PbGd₈O₁₃ (P2₁/m) was studied in r2SCAN, where its theoretical direct band gap equals 3.07 eV.

Within HSE06+D3, YBiO₄ (C2/c) is found to have a theoretical direct band gap of 2.65 eV and a D_calc of 7.88 g/cc.

Ac₃SbAsN (P2₁/c) was studied in HSE06, where its theoretical direct band gap equals 0.76 eV.

Within HSE06, SrNiO₂ (P2₁2₁2₁) is found to have a theoretical direct band gap of 3.91 eV and a theoretical band gap with SOC of 3.80 eV.

In experiments on TiIrSb (F-43m), the smallest direct gap is 2.4 eV (powder, diffuse reflectance) and the optical gap is 2.4 eV (diffuse reflectance). Within HSE06, half-Heusler TiIrSb is found to have a theoretical direct band gap of 2.54 eV and a theoretical band gap with SOC of 1.59 eV.

Nd₂(C₂H₁₀N₂)(SO₄)₄ (P1̄) was studied in HSE06 (remark: 4f levels left out), where its theoretical direct band gap equals 7.69 eV.

Within HSE06, SrCaSb (I4/mmm) is found to have a theoretical direct band gap of 0.74 eV and a theoretical band gap with SOC of 0.59 eV.

Measurements on CaV2O4 (calcium ferrite type, Pnma) find an optical gap of 0.07 eV (polycrystal, onset of interband conductivity, optical conductivity). CaV₂O₄ (I4₁/amd) was studied in HSE06, where its theoretical direct band gap equals 2.57 eV, its D_calc equals 4.08 g/cc and its energy above the convex hull of competing phases equals 58 meV per atom.

GdAg₈Ga₇O₈S₈ (P1) was studied in HSE06, where its theoretical direct band gap equals 1.61 eV.

Experiment gives NaSbS2 (alloy, Fm-3m) a smallest direct gap of 2.0 eV (film, optical absorption). Experiment gives NaSbS2 (monoclinic, C2/c) a band gap of 1.73 eV (powder, 300 K, UV-Vis diffuse reflectance). Within r2SCAN, NaSbS₂ (R3) is found to have a theoretical direct band gap of 2.08 eV and a theoretical band gap with SOC of 1.88 eV.

Within HSE06, In4Ga8O15(AsO4)2 (P321) is found to have a theoretical direct band gap of 2.92 eV and a theoretical band gap with SOC of 2.72 eV.

Within HSE06, MgCd₂ZnTe₄ (I4̄) is found to have a theoretical direct band gap of 2.08 eV.

Within HSE06, Ca₂Mg(CN₂)₃ (R3̄c) is found to have a theoretical direct band gap of 4.96 eV.

Within HSE06, RbPt₂RhSe₆ (P3̄1m) is found to have a theoretical direct band gap of 2.05 eV.

Cs₂MgI₂Cl₂ (I4/mmm) was studied in HSE06, where its theoretical direct band gap equals 4.46 eV.

Na11LiNb4O15(O2) (Cm) was studied in HSE06, where its theoretical direct band gap equals 5.03 eV and its D_calc equals 3.72 g/cc.

Within HSE06, Cd₂GeTe₄ (P4̄2m) is found to have a theoretical direct band gap of 1.04 eV.

HgZnSbI (Pmma) was studied in HSE06+D3, where its theoretical direct band gap equals 1.95 eV, its theoretical band gap with SOC equals 1.84 eV, its D_calc equals 6.52 g/cc and its energy above the convex hull of competing phases equals 57 meV per atom.

Within HSE06, La₃Ta₃N₈ (P2₁/c) is found to have a theoretical direct band gap of 0.52 eV and a theoretical band gap with SOC of 0.51 eV.

MnPt₃Se₇ (P3̄) was studied in HSE06, where its theoretical direct band gap equals 0.91 eV.

Within HSE06, KAuIn2SeS3 (P3m1) is found to have a theoretical direct band gap of 1.86 eV and a theoretical band gap with SOC of 1.68 eV.

InGaTe₂ (Pnnm) was studied in HSE06, where its theoretical direct band gap equals 1.41 eV, its theoretical band gap with SOC equals 1.26 eV, its D_calc equals 5.06 g/cc and its energy above the convex hull of competing phases equals 15 meV per atom.

Within HSE06, NaSrWReO₈ (I4̄) is found to have a theoretical direct band gap of 4.78 eV, a D_calc of 5.75 g/cc and an energy above the convex hull of competing phases of 29 meV per atom.

Within HSE06, SrAgCuSiSe4 (I-4) is found to have a theoretical direct band gap of 2.01 eV, a theoretical band gap with SOC of 1.46 eV, a D_calc of 5.18 g/cc and an energy above the convex hull of competing phases of 11 meV per atom.